Computed values

| Formula | Symmetry | System | Functional | Remark | Result | lab value |
|---|---|---|---|---|---|---|
| GaS | P-6m2 | on the lattice of GaSe | PBE+D3(BJ) | - | avg. NN distance rNN 2.402 angstrom; average distance from the S site to its 3 nearest neighbors 2.402 angstrom | - |
| hexagonal silica | P6₅22, #179 | - | DFT (PBE) | - | volume 18 Å³ per atom | SiO2 (P3221): volume 12.57 Å³/atom (diffraction) |
| trigonal CoAuCu₂Sn₄ | P3m1, #156 | under 1.5 GPa | DFT-LDA | - | volume 18 Å³ per atom | - |
| monoclinic IrCo₃Si₄ | Pm, #6 | - | MACE-MPA-0 (machine-learned potential) | - | wavenumber of the lowest-lying optical phonon at the Brillouin zone centre (negative if imaginary) 115.0 1/cm | - |
| monoclinic TlFePO₄ | C2/c, #15 | - | PBE+U | - | cell parameter a 6.564 angstrom; b-axis lattice constant 7.686 angstrom; lattice parameter c 17.98 angstrom; cell angle beta (conventional cell) 90.30 degrees | - |
| Bi₂P₂SeS₃Te₂ | - | sheet | DFT (PBE) | doubtful | electron affinity 5.0 eV | - |
| VCoSi | Pnma | - | LAK | doubtful: the average over energy may be far from the value at the Fermi level itself, and can even change the other way | near-Fermi-level density of states (DOS, window half-width ≈ 0.4 eV) 0.566 states/eV per atom | - |
| cubic InAlO₃ | Pm3̄m, #221 | - | DFT-LDA | - | ΔHf -2.1 eV/atom | - |
| tetragonal Ga₄AlSb₅ | I4̄m2, #119 | - | DFT (PBE) | - | density ρ 5.046 g cm⁻³; avg. NN distance rNN 2.693 angstrom; cell parameter a 4.408 angstrom; lattice parameter c 30.98 angstrom; average distance from the Sb site to its 4 nearest neighbors 2.694 angstrom | - |
| NaO | Immm | -2.4% biaxial strain in the (010) plane | DFT (PBE) | - | electron band mass 0.77 m_0 | - |
| BAlNP | R3m | - | DFT-LDA | - | volume 11 Å³ per atom | - |
| orthorhombic ZrWGe₂ | Pmmn, #59 | in the ZrTiGe₂ lattice | DFT (PBE) | - | near-Fermi-level density of states (DOS, window half-width ≈ 0.4 eV) 0.651 states/eV per atom | - |
| trigonal MgZnO₂ | P3m1, #156 | (0001)-plane biaxial strain: +1.5% | DFT (PBE) | - | volume 12 Å³ per atom | - |
| cubic perovskite barium zirconate | - | under 3 GPa | DFT (PBEsol) | - | volume 15 Å³ per atom | BaZrO3 (Pm-3m) at ambient pressure: volume 14.73 Å³/atom (diffraction) |
| cubic Mg₃ZnO₄ | Pm3̄m, #221 | - | r2SCAN meta-GGA | doubtful: it includes the strain energy of another functional's geometry | ΔHf -2.7 eV/atom | - |
| MoWS4 | - | sheet, +3% biaxial strain in its plane | DFT (PBEsol) | - | energy difference ΔE with respect to the unstrained lattice 26.23 meV/atom; avg. in-plane σ2D (tension > 0) 4.787 N/m | - |
| tetragonal La₃Ti₂FeO₉ | P4/mmm, #123 | - | HSE06 hybrid DFT | - | theoretical electronic band gap 0.0 eV | - |
| rhombohedral YGaO₃ | R32, #155 | - | DFT (PBEsol) | - | ΔHf -2.6 eV/atom | - |
| rhombohedral TlBPAs | R3m, #160 | in the InBPAs lattice | DFT (PBEsol) | - | avg. NN distance rNN 2.132 angstrom; average distance from the Tl site to its 4 nearest neighbors 2.516 angstrom | - |
| tetragonal PbCdF₄ | P4/mmm, #123 | - | DFT (PBE) | without LO-TO splitting | top zone-centre optical mode 352 1/cm | - |
| Hf₆S₁₀TeSe | - | sheet, biaxial strain ε∥ = +2% | DFT (PBE) | doubtful | energy difference ΔE with respect to the unstrained lattice 7.914 meV/atom | - |
| V6AlSb | Pm-3 | - | SevenNet-l3i5 (machine-learned potential) | - | ΔHf -0.2 eV/atom | - |
| TiGeO4 | Pnc2 | on the lattice of SnGeO4 | DFT (PBE) | - | electron band mass 1.26 m_0 | - |
| CuAu-ordered GaInSb₂ | - | under 1.5 GPa | DFT (PBEsol) | - | wavenumber of the lowest-lying optical phonon at the Brillouin zone centre (negative if imaginary) 37.23 1/cm | - |
| MgZn2O3 | Cm | Cm order with 44% unlike pairs | DFT (PBE) | - | density ρ 4.564 g cm⁻³; avg. NN distance rNN 1.992 angstrom; cell parameter a 10.81 angstrom; b-axis lattice constant 3.275 angstrom; lattice parameter c 9.216 angstrom; cell angle beta (conventional cell) 115.1 degrees | - |
| cubic LiCd | Pm3̄m, #221 | under 1 GPa | DFT (PBEsol) | - | near-Fermi-level density of states (DOS, window half-width ≈ 0.2 eV) 0.329 states/eV per atom; ⟨vF⟩ 11.29 10⁵ m/s | - |
| vanadium diselenide | - | sheet, biaxial strain ε∥ = -1% | DFT (PBE) | - | net magnetic moment μ 0.3 μB per atom | - |
| Hf₂ZrS₃Se₃ | - | sheet | HSE06 hybrid DFT | - | IP 6.3 eV | - |
| FeB2 | P6/mmm | -2.4% uniaxial strain along [0001] | CHGNet 0.3.0 (machine-learned potential) | - | energy difference ΔE with respect to the unstrained lattice 2.330 meV/atom; axial stress under uniaxial loading (tensile positive) -3.445 GPa | - |
| ruthenium | - | (0001)-plane biaxial strain: +1.5% | r2SCAN meta-GGA | - | near-Fermi-level density of states (DOS, window half-width ≈ 0.2 eV) 0.772 states/eV per atom; ⟨vF⟩ 6.954 10⁵ m/s; energy difference ΔE with respect to the unstrained lattice 11.53 meV/atom; mean in-plane stress (negative in compression) 9.302 GPa | - |
| monoclinic RuCo₂NiSi₈ | Cm, #8 | under 8 GPa | optB88-vdW | - | near-Fermi-level density of states (DOS, window half-width ≈ 0.4 eV) 0.349 states/eV per atom | - |
| rock-salt ZrN | Fm-3m | +1.5% uniaxial strain along [001], other dimensions held | DFT-LDA | - | near-Fermi-level density of states (DOS, window half-width ≈ 0.2 eV) 0.333 states/eV per atom; ⟨vF⟩ 10.13 10⁵ m/s | - |